Benchmark for C5H5CuN3O6 (C2/c)

### Volume
| source | value | notes |
|---|---|---|
| r2SCAN+rVV10 | 10.26 Å³/atom | calculated |
| measured | 10.86 Å³/atom | 293 K, diffraction |